| formula | space group | system | method | remark | result | expt. |
|---|---|---|---|---|---|---|
| BaGa3Si | I4mm | - | PBEsol | - | phonon-limited resistivity at 300 K 13.7 μΩ cm | - |
| In2Al3GaAs4Sb2 | Cm | - | PBE0+SOC | - | volume 26.7 Å³/atom | - |
| MgLu2GeO6 | R3 | +2.4% biaxial strain in the (0001) plane, other dimensions held | PBEsol | - | calculated smallest direct gap 3.600 eV | - |
| Zr2TiSe4S2 | C2/m | - | r2SCAN+D3(BJ) | - | density 4.790 g/cm³; mean distance to the nearest neighbour 2.546 Å; lattice constant a 13.50 Å; lattice constant b 3.673 Å; lattice constant c 8.907 Å; β of the conventional cell 106.6 ° | - |
| NaFeO6Cl | P312 | - | PBEsol+U+SOC | - | net moment 0.22 μB/atom | - |
| Al4PAs2Sb | R3m | - | SCAN | - | energy of formation -0.49 eV/atom | - |
| Ca₂AgSi | No. 225 | - | LDA | - | density of states within about 0.2 eV of the Fermi level 0.430 states/eV per atom; mean Fermi velocity 5.343 10⁵ m/s | - |
| K₂TeS₂ | No. 36 | - | PBEsol | - | energy of formation -0.84 eV/atom | - |
| Hf2PbGeO8 | Cmmm | - | DD-PBE0 | - | calculated smallest direct gap 2.823 eV | - |
| MgBi₂S₆ | No. 12 | - | HSE06 | - | calculated smallest direct gap 1.407 eV | - |
| AsSeF | No. 11 | - | rVV10 | - | hole mass (harmonic mean over directions) 0.428 m_e; shear modulus (Hill average) 11.51 GPa; Young's modulus (Hill average) 29.47 GPa; Poisson's ratio (Hill average) 0.280 | - |
| AlNbO₄ | No. 30 | +2.4% uniaxial strain along [100] | HSE06 | - | calculated band gap 4.65 eV | - |
| KC2N2Br | C2/m | - | TASK | doubtful | hole mass (harmonic mean over directions) 2.683 m_e | - |
| Ni₂In₃Sn | No. 42 | - | PBEsol | - | density of states within about 0.4 eV of the Fermi level 0.488 states/eV per atom; highest zone-centre vibration of the computed cell 202.1 cm⁻¹ | - |
| ceria (CeO2) | Fm-3m | -2.4% biaxial strain in the (001) plane, other dimensions held | PBEsol | - | calculated smallest direct gap 2.186 eV | unstrained CeO2 (cubic fluorite, Fm-3m): smallest direct gap = 3.27 eV (powder, UV-vis absorption) |
| ordered Hf₀.₅Ti₀.₅Rh₃ | No. 123 | - | PET-OMat-S (machine-learned potential) | - | elastic constant C44 151.6 GPa; Poisson's ratio (Hill average) 0.278; longitudinal speed of sound in a polycrystal 5.601 km/s; transverse speed of sound in a polycrystal 3.105 km/s; elastic Debye temperature 419.6 K | - |
| NbMoS₃Se | No. 156 | - | r2SCAN+D3(BJ) | without LO-TO splitting | top optical phonon 427 cm-1 | - |
| ordered Ta₀.₅Nb₀.₅Co₂Al₃ | No. 139 | +1% biaxial strain in the (100) plane | optB88-vdW | - | density of states within about 0.4 eV of the Fermi level 0.528 states/eV per atom | - |
| HfF₄ | No. 43 | - | r²SCAN | without LO-TO splitting | top optical phonon 666 cm-1 | - |
| Ta₃V₂ | No. 69 | - | HSE12 | - | density of states within about 0.4 eV of the Fermi level 1.092 states/eV per atom | - |
| ThCr2Si2-type BaRh₂As₂ | - | - | HSE06 | - | calculated band gap 0.00 eV | - |
| ordered Cs₀.₅Rb₀.₅AuF₄ | No. 44 | - | DSH+SOC | - | calculated band gap 7.81 eV | - |
| Hf₂In₂N | No. 166 | on the lattice of Ti2In2N | r²SCAN | - | density of states within about 0.2 eV of the Fermi level 0.348 states/eV per atom; Drude plasma energy (mean over directions) 4.972 eV; Drude plasma energy (in the basal plane) 5.396 eV; Drude plasma energy (along c) 3.991 eV; resistivity times mean free path, ρλ (mean over directions) 14.38 10⁻¹⁶ Ω m²; resistivity times mean free path, ρλ (in the basal plane) 13.22 10⁻¹⁶ Ω m² | - |
| BaGa₂O₄ | No. 4 | - | PBEsol | - | volume 15.6 Å³/atom | - |
| ordered BaZr₀.₅Ti₀.₅O₃ | No. 225 | +1.5% uniaxial strain along [111] | PBEsol | - | volume 13.6 Å³/atom | - |
| CaLa₂Ru | No. 123 | - | LDA | doubtful | mean Fermi velocity 2.404 10⁵ m/s | - |
| SrOs₂O₆ | No. 162 | - | PBEsol | - | bulk modulus 100 GPa | - |
| SrCu₂GeP | No. 107 | on the lattice of SrPd2GeP | optB88-vdW | - | density of states within about 0.2 eV of the Fermi level 0.290 states/eV per atom | - |
| ordered In₀.₂₅Ga₀.₂₅Al₀.₅N | No. 121 | -2.4% biaxial strain in the (001) plane | HSE03 | - | calculated band gap 2.98 eV | - |
| CdGa2S4 | I-4 | on the lattice of CoGa2S4 | r²SCAN | - | mean distance from the Cd site to its 4 nearest neighbours 2.476 Å | - |
| Cs2AuAs | Cmcm | - | r²SCAN | without LO-TO splitting | top optical phonon 200 cm-1 | - |
| ordered In₀.₆Ga₀.₄P₀.₆Sb₀.₄ | No. 160 | +3% uniaxial strain along [1-100], other dimensions held | r²SCAN | - | lowest optical phonon at the zone centre (negative if imaginary) 28.82 cm⁻¹ | - |